Simulation summary

We ran r²SCAN on the (010) surface of Sc3ReOs2Ge2B (Amm2) and found that its specific surface energy is 2.04 J/m^2.
When AlB2-type HfB<sub>2</sub> (P6/mmm) (spin-orbit: if heavy) is calculated with the Boltzmann equation for a metal (r2SCAN, scaled by Ziman's formula, with PBEsol's spin-orbit correction), the r2SCAN Ziman electron-phonon resistivity at 77 K, SOC-corrected where applicable is 0.45 uOhm cm.
When tetragonal MgPd<sub>5</sub>Te<sub>2</sub> (I4/mmm) is calculated with GGA-PBEsol, the resistivity ρ at 300 K is 37.2 uOhm cm.
When orthorhombic AgAsS (Pnma) is calculated with r²SCAN, the crystal density is 5.08 g/cm³, the energy relative to the most stable decomposition products is 17 meV/atom and the atomization energy per atom is 3.02 eV per atom.
When triclinic Se<sub>8</sub>S (P1) is calculated with HSE06+D3 (remark: relaxed again to a volume 13% smaller than its try's), the HSE06 main Raman peak position in the region above 50 cm⁻¹ is 246 1/cm, the HSE06 differential Raman cross section per unit volume of the most intense peak above 50 cm⁻¹ is 10179.4 10⁻⁹ per cm and steradian, the HSE06 Raman efficiency summed over all non-longitudinal modes above 50 cm⁻¹ is 39889.8 10⁻⁹ per cm and steradian, the fraction of the total integrated Raman intensity in the strongest peak (HSE06) is 26 % and the frequency of the highest optical mode at Γ calculated with the HSE06 hybrid functional, neglecting LO–TO splitting is 350 1/cm.
When glaserite-type K<sub>1.5</sub>Na<sub>0.5</sub>MoO<sub>4</sub> (P-3m1) is calculated with r2SCAN+rVV10, the volume is 16.4 Å³/atom. Measurements on K1.5Na0.5MoO4 (C2/c) find a volume of 17.14 Å³/atom (290 K, diffraction).
We ran Boltzmann equation in r2SCAN on rhombohedral Ba<sub>9</sub>Mn<sub>7</sub>O<sub>21</sub> (R-3c) (temperature: 300) and found that its average phonon linewidth-to-frequency ratio at 300 K from the Boltzmann transport equation with r2SCAN is 3.07 % and its fraction of the phonon thermal conductivity carried by interband tunneling at 300 K (r2SCAN BTE) is 24.60 %.
When monoclinic PbTaO<sub>3</sub>F (P2<sub>1</sub>/c) (temperature: 300) is calculated with r²SCAN, the largest eigenvalue of κ<sub>lat</sub> (r2SCAN, phonon BTE, T = 300 K) is 0.94 W/m·K, the isotope-pure κ<sub>ph</sub> at T = 300 K, averaged over directions (BTE, r2SCAN) is 0.87 W/m·K, the τ<sub>4ph</sub>⁻¹/τ<sub>tot</sub>⁻¹ for heat-carrying modes (r2SCAN-BTE, T = 300 K) is 16.0 %, the phonon MFP at 50% of cumulative κ<sub>L</sub> at 300 K from the Boltzmann transport equation with r2SCAN is 5.7 nm, the aa component of the lattice thermal conductivity tensor at 300 K (BTE with r2SCAN force constants) is 0.80 W/m·K and the b-axis lattice thermal conductivity at 300 K from the Boltzmann transport equation with r2SCAN is 0.89 W/m·K.